1. BaPb3Se4 (space group #221): r2SCAN+rVV10 density-of-states mass of the electrons 0.16 mₑ, electron mass in the lightest direction 0.18 mₑ, electron mass in the heaviest direction 0.18 mₑ, electrons' distance to the next band at their edge 0.30 eV, density-of-states mass of the holes 0.40 mₑ, hole mass in the lightest direction 0.21 mₑ
2. Li2BiO2(OH) (space group #6): r2SCAN+D4 density-of-states mass of the electrons 0.64 mₑ, electrons' least distance to the next band, among the states near their edge 3.07 eV, electron mass in the lightest direction 0.20 mₑ, electron mass in the heaviest direction 5.53 mₑ, electrons' distance to the next band at their edge 3.19 eV, density-of-states mass of the holes 1.63 mₑ
3. AgP2 (space group P21/c): DFT-r2SCAN density-of-states mass of the electrons 0.70 mₑ, electron mass in the lightest direction 0.44 mₑ, electron mass in the heaviest direction 0.49 mₑ, electrons' distance to the next band at their edge 0.45 eV, density-of-states mass of the holes 0.50 mₑ, hole mass in the lightest direction 0.24 mₑ
4. HgSb2O6 (space group #162): DFT-r2SCAN density-of-states mass of the electrons 0.22 mₑ, electron mass in the lightest direction 0.21 mₑ, electron mass in the heaviest direction 0.23 mₑ, electrons' distance to the next band at their edge 4.96 eV, density-of-states mass of the holes 7.25 mₑ, hole mass in the lightest direction 0.90 mₑ
5. cubic CdO2 (space group Pa-3): r2SCAN+rVV10 density-of-states mass of the electrons 9.55 mₑ, electron mass in the lightest direction 2.41 mₑ, electron mass in the heaviest direction 2.41 mₑ, electrons' distance to the next band at their edge 1.63 eV, density-of-states mass of the holes 2.53 mₑ, hole mass in the lightest direction 1.21 mₑ
6. HgNbO3 (space group #147): r2SCAN+rVV10 density-of-states mass of the electrons 4.39 mₑ, electron mass in the lightest direction 0.51 mₑ, electron mass in the heaviest direction 2.09 mₑ, electrons' distance to the next band at their edge 1.05 eV, density-of-states mass of the holes 1.92 mₑ, hole mass in the lightest direction 0.42 mₑ
7. CrSnO2F (space group P4mm): r2SCAN+rVV10 density-of-states mass of the electrons 6.52 mₑ, electron mass in the lightest direction 0.67 mₑ, electron mass in the heaviest direction 13.42 mₑ, electrons' distance to the next band at their edge 0.86 eV, density-of-states mass of the holes 4.82 mₑ, hole mass in the lightest direction 0.55 mₑ
8. beta-bismuth(I) iodide (space group #12): r2SCAN+D4 density-of-states mass of the electrons 0.39 mₑ, electrons' least distance to the next band, among the states near their edge 0.33 eV, electron mass in the lightest direction 0.12 mₑ, electron mass in the heaviest direction 2.18 mₑ, electrons' distance to the next band at their edge 0.61 eV, density-of-states mass of the holes 1.56 mₑ; vs measured: electron mass = 0.15 m_e (2.6e+18 carriers per cm³, in the basal plane, Shubnikov-de Haas cyclotron mass)
9. KCrTe2 (space group #166): DFT-r2SCAN density-of-states mass of the electrons 0.88 mₑ, electron mass in the lightest direction 0.35 mₑ, electron mass in the heaviest direction 0.67 mₑ, electrons' distance to the next band at their edge 1.05 eV, density-of-states mass of the holes 0.96 mₑ, hole mass in the lightest direction 0.50 mₑ
10. In3AsTe2I2 (space group #156): r2SCAN+rVV10 density-of-states mass of the electrons 0.13 mₑ, electron mass in the lightest direction 0.10 mₑ, electron mass in the heaviest direction 0.32 mₑ, electrons' distance to the next band at their edge 0.65 eV, density-of-states mass of the holes 3.15 mₑ, hole mass in the lightest direction 1.29 mₑ
11. Zn2SeCl2 (space group #5): r2SCAN+rVV10 density-of-states mass of the electrons 0.31 mₑ, electron mass in the lightest direction 0.27 mₑ, electron mass in the heaviest direction 0.47 mₑ, electrons' distance to the next band at their edge 1.11 eV, density-of-states mass of the holes 5.81 mₑ, hole mass in the lightest direction 0.58 mₑ
12. α-NaOH (space group Cmcm): r2SCAN+rVV10 density-of-states mass of the electrons 0.50 mₑ, electron mass in the lightest direction 0.48 mₑ, electron mass in the heaviest direction 0.57 mₑ, electrons' distance to the next band at their edge 5.00 eV, density-of-states mass of the holes 5.45 mₑ, hole mass in the lightest direction 0.94 mₑ
13. BeCN2 (space group #1): r2SCAN+rVV10 density-of-states mass of the electrons 0.98 mₑ, electron mass in the lightest direction 0.26 mₑ, electron mass in the heaviest direction 2.91 mₑ, electrons' distance to the next band at their edge 4.69 eV, density-of-states mass of the holes 2.93 mₑ, hole mass in the lightest direction 0.69 mₑ
14. strontium orthogermanate (space group #70): DFT-r2SCAN density-of-states mass of the electrons 0.41 mₑ, electron mass in the lightest direction 0.38 mₑ, electron mass in the heaviest direction 0.46 mₑ, electrons' distance to the next band at their edge 1.55 eV, density-of-states mass of the holes 6.14 mₑ, hole mass in the lightest direction 2.82 mₑ
15. dirubidium peroxide (space group #71): DFT-r2SCAN density-of-states mass of the electrons 1.13 mₑ, electron mass in the lightest direction 0.62 mₑ, electron mass in the heaviest direction 0.98 mₑ, electrons' distance to the next band at their edge 2.13 eV, density-of-states mass of the holes 2.91 mₑ, hole mass in the lightest direction 2.24 mₑ
16. NbS2ICl (space group Cm): r2SCAN+rVV10 density-of-states mass of the electrons 1.26 mₑ, electron mass in the lightest direction 0.72 mₑ, electron mass in the heaviest direction 2.70 mₑ, electrons' distance to the next band at their edge 0.68 eV, density-of-states mass of the holes 3.50 mₑ, hole mass in the lightest direction 1.35 mₑ
17. Ba3(BO3)P (space group #194): DFT-r2SCAN density-of-states mass of the electrons 1.76 mₑ, electron mass in the lightest direction 0.60 mₑ, electron mass in the heaviest direction 1.62 mₑ, electrons' distance to the next band at their edge 0.00 eV, density-of-states mass of the holes 4.06 mₑ, hole mass in the lightest direction 0.30 mₑ
18. KGeP (space group #186): r2SCAN+rVV10 density-of-states mass of the electrons 1.26 mₑ, electron mass in the lightest direction 0.25 mₑ, electron mass in the heaviest direction 0.77 mₑ, electrons' distance to the next band at their edge 0.45 eV, density-of-states mass of the holes 1.22 mₑ, hole mass in the lightest direction 0.16 mₑ
19. α-zirconium(II) iodide (space group #11): DFT-r2SCAN density-of-states mass of the electrons 3.02 mₑ, electron mass in the lightest direction 0.41 mₑ, electrons' distance to the next band at their edge 0.05 eV, density-of-states mass of the holes 1.25 mₑ, hole mass in the lightest direction 0.73 mₑ, hole mass in the heaviest direction 1.00 mₑ
20. TlYS2 (space group #166): r2SCAN+rVV10 density-of-states mass of the electrons 2.20 mₑ, electron mass in the lightest direction 0.68 mₑ, electron mass in the heaviest direction 1.17 mₑ, electrons' distance to the next band at their edge 0.19 eV, density-of-states mass of the holes 0.41 mₑ, hole mass in the lightest direction 0.20 mₑ
21. Na2Pb2O3 (space group #161): DFT-r2SCAN density-of-states mass of the electrons 2.50 mₑ, electron mass in the lightest direction 0.59 mₑ, electron mass in the heaviest direction 1.30 mₑ, electrons' distance to the next band at their edge 0.56 eV, density-of-states mass of the holes 2.56 mₑ, hole mass in the lightest direction 1.02 mₑ
22. Rb2Zr2O5 (space group #12): DFT-r2SCAN density-of-states mass of the electrons 0.50 mₑ, electron mass in the lightest direction 0.49 mₑ, electron mass in the heaviest direction 0.53 mₑ, electrons' distance to the next band at their edge 0.78 eV, density-of-states mass of the holes 6.33 mₑ, hole mass in the lightest direction 1.74 mₑ
23. AgZnInSe3 (space group #8): r2SCAN+rVV10 density-of-states mass of the electrons 0.08 mₑ, electron mass in the lightest direction 0.08 mₑ, electron mass in the heaviest direction 0.10 mₑ, electrons' distance to the next band at their edge 2.38 eV, density-of-states mass of the holes 2.16 mₑ, hole mass in the lightest direction 0.26 mₑ
24. cubic double perovskite Cs2BiAuBr6: r2SCAN+rVV10 density-of-states mass of the electrons 0.59 mₑ, electron mass in the lightest direction 0.23 mₑ, electron mass in the heaviest direction 0.23 mₑ, electrons' distance to the next band at their edge 3.14 eV, density-of-states mass of the holes 0.84 mₑ, hole mass in the lightest direction 0.30 mₑ